* MnCoFe3Ni3 (P-4m2): PET-OMat-S (machine-learned potential) G_VRH 83.68 GPa, Hill-averaged Young's modulus 195.4 GPa, largest normal-mode wavenumber at the simulation cell's Brillouin-zone center 269.3 cm^-1
* orthorhombic tin monosulfide (Pnma): PET-OMAD-S (machine-learned potential) average volume per atom 23.2 Å³ per atom; vs expt.: volume = 24.19 Å³/atom (diffraction)